Computed values

With r2SCAN, we obtain for SnGeSi₆ (space group No. 5) (I-4 order) an average volume per atom of 22.0 Å^3/atom. Calculations on ThCr2Si2-type NpFe₂Ge₂ with SevenNet-l3i5 (machine-learned potential) yield a heat of formation of -0.05 eV per atom. With optPBE-vdW, we obtain for TaW₃Se₈ (space group No. 25) a density of electronic states g(E) within roughly 0.4 eV on either side of the Fermi level of 0.317 states/eV per atom. Calculations on PbSnSeTe (space group P3m1) with rVV10 yield an average volume per atom of 37.7 Å^3/atom. Calculations on MoNi₇ (space group No. 187) with optB86b-vdW yield a density of electronic states g(E) within roughly 0.2 eV on either side of the Fermi level of 1.184 states/eV per atom. Calculations on C9H8BrNO (space group P-1) with r²SCAN0 yield a calculated bandgap of 4.99 eV. With r2SCAN, we obtain for Zr2Si (space group Pnma) a density of electronic states g(E) within roughly 0.4 eV on either side of the Fermi level of 0.877 states/eV per atom. With PBEsol, we obtain for AgBi₂S₃Cl (space group No. 11) (+2% biaxial strain in the (001) plane) an average volume per atom of 22.9 Å^3/atom. Experimentally, unstrained AgBi2S3Cl (P21/m) has a volume of 23.39 Å³/atom (diffraction). Calculations on BaMgYTaO6 (space group F-43m) (on the lattice of BaMgLaTaO6) with B1WC yield a calculated bandgap of 4.36 eV. Calculations on WIr₂Co (space group No. 139) (spins up-up-down-down) with PBEsol yield a mean distance to the closest neighbouring atom of 2.667 Å. With PET-OMat-S (machine-learned potential), we obtain for Ru₂CoSn (space group No. 216) an elastic stiffness constant C11 of 170.1 GPa, an elastic stiffness constant C12 of 184.2 GPa and an elastic stiffness constant C44 of 90.85 GPa. Calculations on Cd₆TiO₈ (space group No. 225) with r2SCAN yield a m_e* of 0.22 mₑ. With PET-OMat-S (machine-learned potential), we obtain for W₂RuPt (space group No. 123) an elastic stiffness constant C44 of 189.8 GPa, a Hill-averaged Poisson ratio of 0.272, a polycrystalline longitudinal elastic wave velocity v_l of 5.258 km s⁻¹, a transverse acoustic velocity v_T in polycrystalline form of 2.944 km s⁻¹ and a Θ_D (elastic) of 393.7 K. With r2SCAN, we obtain for Ba2In7Sn (space group P-4m2) a heat of formation of -0.49 eV per atom. Calculations on YSc2SnC (space group P4/mmm) with HSE06 yield an average volume per atom of 20.0 Å^3/atom. With PBEsol, we obtain for YSc₂Al₂N₅ (space group No. 12) (+0.5% biaxial strain in the (001) plane) a harmonic average of the effective mass of holes over crystal directions of 0.462 mₑ, a strain energy E_s of 0.726 meV atom⁻¹ and a ⟨σ_∥⟩ (tension positive) of 2.338 GPa. With PBEsol, we obtain for Co6SiGe3 (space group Cm) a density of electronic states g(E) within roughly 0.2 eV on either side of the Fermi level of 0.455 states/eV per atom. With r2SCAN, we obtain for Mg6WO8 (space group Fm-3m) a Hill-averaged Poisson ratio of 0.227, a polycrystalline longitudinal elastic wave velocity v_l of 7.423 km s⁻¹, a transverse acoustic velocity v_T in polycrystalline form of 4.411 km s⁻¹ and a Θ_D (elastic) of 671.6 K. Calculations on MgIn2SeSTe2 (space group Pc) with MACE-MPA-0+D3(BJ) (machine-learned potential) yield a heat of formation of -0.60 eV per atom. With vdW-DF-cx, we obtain for Pt a density of electronic states g(E) within roughly 0.2 eV on either side of the Fermi level of 1.818 states/eV per atom, a Fermi-surface average of v_F of 4.279 10⁵ m/s, a G_H of 68.71 GPa, a Hill Young's modulus E_H of 190.8 GPa, an elastic stiffness constant C11 of 346.2 GPa and an elastic stiffness constant C12 of 254.9 GPa. Experiment gives it a shear modulus of 59.7 GPa, a Young's modulus of 168 GPa (isotropic), a C11 of 358 GPa (fcc) and a C12 of 251 GPa (cubic, single crystal, 298 K). With rev-vdW-DF2, we obtain for In₂O₃ (space group No. 61) a calculated bandgap of 1.04 eV. Experimentally, In2O3 (cubic bixbyite, Ia-3) has a band gap of 2.9 eV. With r2SCAN, we obtain for Hf₂Ni₄ZnGa (space group No. 149) a volumetric mass density of 10.76 g/cm³, a mean distance to the closest neighbouring atom of 2.486 Å, an a of 6.997 Å and a unit-cell parameter c of 7.935 Å. Calculations on CaIr₂Sn₇ (space group No. 139) with PET-OMat-S (machine-learned potential) yield a G_H of 24.45 GPa, a Hill Young's modulus E_H of 66.51 GPa, an elastic stiffness constant C11 of 109.8 GPa, an elastic stiffness constant C12 of 67.81 GPa, an elastic stiffness constant C13 of 58.67 GPa and an elastic stiffness constant C33 of 124.7 GPa. Calculations on MnMoO₄ (space group No. 15) with rVV10 (remark: not the ground state) yield a B_0 of 60 GPa.